First-principles data

PBE0@PBE predicts that a two-dimensional structure of 1T-Se2Sn (2 monolayers) has a calculated band gap of 1.93 eV. Experimentally, bulk Se2Sn (1T layered hexagonal (trigonal), P-3m1) has a band gap of 1.0 eV (optical absorption).